Calculated properties

Q: What does MS2 give for a sheet of ReMoSe$_3$S?
A: The calculated electronic band gap is 0.0 eV.

Task: estimate the MACE-MPA-0 (machine-learned potential) result for NiPt$_7$Ge$_3$Si$_5$ in No. 6 (ε$_{biax}$ = -1.2% in the (001) plane).
Answer: E$_{strained}$ − E$_{unstrained}$ 3.180 meV per atom and average in-plane normal stress (+ tensile, − compressive) -2.789 GPa

Q: What does PW91 give for a sheet of SnSeTe (biaxial strain ε$_∥$ = +1.2%)?
A: The mean density of states in a window of roughly ±0.2 eV centred on E$_F$ is 0.354 states/eV per atom, the E$_{strained}$ − E$_{unstrained}$ is 2.652 meV per atom and the avg. in-plane σ$_{2D}$ (tension > 0) is 0.663 N/m.

Q: What does GGA-PBEsol give for Zr$_2$NO in No. 166 (P = 7.5 GPa)?
A: The mean density of states in a window of roughly ±0.2 eV centred on E$_F$ is 0.375 states/eV per atom and the mean carrier speed at the Fermi energy is 7.633 10⁵ m/s.

Task: estimate the mBJ result for InYBN$_3$ in No. 107 (remark: doubtful).
Answer: hole eff. mass (directional harmonic avg.) 0.731 m0

Task: estimate the RPBE result for Sc$_2$O$_2$Te in No. 139.
Answer: calculated smallest valence-to-conduction band gap at the same k-point 1.647 eV

Task: estimate the LDA result for ordered Hf$_{0.5}$Zr$_{0.5}$N in No. 187.
Answer: formation enthalpy -2.4 eV/atom

Task: estimate the r²SCAN result for Al$_3$Hf$_3$C$_5$ in No. 194.
Answer: mean density of states in a window of roughly ±0.4 eV centred on E$_F$ 0.075 states/eV per atom

Q: What does GGA-PBE give for Cs2Sc2SO3 in R-3m?
A: The D$_{calc}$ is 3.279 g/cc, the mean nearest-neighbor separation is 2.460 Å, the lattice constant a is 6.329 Å, the unit-cell edge length c is 19.08 Å and the average distance from the Sc site to its 3 nearest neighbors is 1.934 Å.

Task: estimate the GGA-PBE result for PbAg$_2$Ba in No. 166 (under uniaxial strain of -3% in the [0001] direction) (remark: doubtful).
Answer: E$_{strained}$ − E$_{unstrained}$ 2.924 meV per atom

Task: estimate the PBE+D3(BJ) result for In$_2$B$_4$N$_3$P$_3$ in No. 38 (P = 4 GPa).
Answer: lattice constant a 6.110 Å, b-axis length 3.165 Å, unit-cell edge length c 17.05 Å, D$_{calc}$ 4.108 g/cc, mean nearest-neighbor separation 1.689 Å and shortest In–X distance (X in the first shell) 1.970 Å

Q: What does GGA-PBEsol give for ordered Hg$_{0.25}$Zn$_{0.75}$S in No. 6 (P = 1.5 GPa)?
A: The lattice constant a is 6.332 Å, the b-axis length is 3.827 Å, the unit-cell edge length c is 6.688 Å, the D$_{calc}$ is 5.380 g/cc, the mean nearest-neighbor separation is 2.328 Å and the shortest Zn–X distance (X in the first shell) is 2.278 Å.

Q: What does SCAN give for fluorite-type Ga$_2$Au?
A: The mean density of states in a window of roughly ±0.2 eV centred on E$_F$ is 0.284 states/eV per atom and the mean carrier speed at the Fermi energy is 11.50 10⁵ m/s.

Task: estimate the HSE06@PBE result for InAlN2 in P3m1 (+2% biaxial strain in the (10-10) plane).
Answer: calculated smallest valence-to-conduction band gap at the same k-point 1.763 eV
Experiment gives Al0.5In0.5N (alloy, wurtzite, P63mc) an optical gap of 2.56 eV (film, sputtered on sapphire, degenerate n-type 10^20-10^21 cm-3, Burstein-Moss shifted).

Task: estimate the r2SCAN+D3(BJ) result for trigonal Te (remark: without LO-TO splitting).
Answer: highest Γ-point phonon frequency 138 1/cm
Experimentally, Te (P3221) has a highest zone-centre phonon of 142 cm⁻¹ (crystalline tellurium, Raman scattering).

Q: What does PET-OMAD-S (machine-learned potential) give for HgRh$_2$Na$_4$Si in No. 160?
A: The lowest optical-branch frequency at the BZ center (negative for an imaginary mode) is 56.78 1/cm.

Task: estimate the LDA result for GaN in No. 194 (P = 6 GPa).
Answer: calculated smallest valence-to-conduction band gap at the same k-point 1.938 eV
Experiment gives GaN (2H, P63mc) at ambient pressure a band gap of 3.39 eV (direct).

Q: What does r²SCAN give for Ga$_2$Ca$_5$As$_6$ in No. 55?
A: The calculated electronic band gap is 0.4 eV.

Task: estimate the GGA-PBEsol result for Mo$_2$NbY in No. 10.
Answer: mean density of states in a window of roughly ±0.2 eV centred on E$_F$ 1.000 states/eV per atom

Task: estimate the GGA-PBE result for CdK$_2$Se$_2$O$_6$ in No. 166 (ε$_{biax}$ = -0.5% in the (0001) plane).
Answer: E$_{strained}$ − E$_{unstrained}$ 0.408 meV per atom and average in-plane normal stress (+ tensile, − compressive) -0.585 GPa

Task: estimate the PBE+U result for Cu$_2$GdP$_2$ in No. 129.
Answer: formation enthalpy -0.6 eV/atom

Task: estimate the GGA-PBE result for WSnO$_5$ in No. 6.
Answer: formation enthalpy -1.8 eV/atom

Q: What does GGA-PBE give for KSbN$_2$O$_8$ in No. 148 (remark: without LO-TO splitting)?
A: The highest Γ-point phonon frequency is 1331 1/cm.

Q: What does PET-OMat-S (machine-learned potential) give for AgHf$_2$ in No. 139?
A: The average volume per atom is 21 Å^3/atom.

Q: What does r²SCAN give for a sheet of BiSBr (+1.5% biaxial strain in its plane)?
A: The CBM depth below vacuum is 5.2 eV.

Q: What does GGA-PBE give for MoRu$_2$Nb in No. 99?
A: The average volume per atom is 16 Å^3/atom.

Q: What does GGA-PBE give for rock-salt InN in No. 225?
A: The average volume per atom is 13 Å^3/atom.
Experiment gives InN (P63mc) a volume of 15.39 Å³/atom (diffraction).

Q: What does MACE-MPA-0 (machine-learned potential) give for ordered Hf$_{0.5}$Zr$_{0.5}$O$_2$ in No. 7 (ε$_{biax}$ = +2.25% in the (010) plane)?
A: The E$_{strained}$ − E$_{unstrained}$ is 15.86 meV per atom and the average in-plane normal stress (+ tensile, − compressive) is 9.659 GPa.

Task: estimate the LDA result for MoWS$_2$Se$_2$ in No. 160.
Answer: calculated smallest valence-to-conduction band gap at the same k-point 1.505 eV
Experimentally, MoWS2Se2 (alloy, P63/mmc) has an optical gap of 1.74 eV (nanostructure, UV-Vis absorbance).

Task: estimate the r²SCAN result for ZnNi in No. 166 (starting from the CuPt-type structure).
Answer: mean density of states in a window of roughly ±0.2 eV centred on E$_F$ 0.733 states/eV per atom and mean carrier speed at the Fermi energy 4.381 10⁵ m/s

Q: What does GGA-PBE give for Zr$_5$PbBa$_4$O$_{15}$ in No. 65?
A: The average volume per atom is 15 Å^3/atom.

Task: estimate the MACE-MPA-0 (machine-learned potential) result for Ta$_2$LaCs$_2$O$_8$ in No. 123.
Answer: lowest optical-branch frequency at the BZ center (negative for an imaginary mode) 21.94 1/cm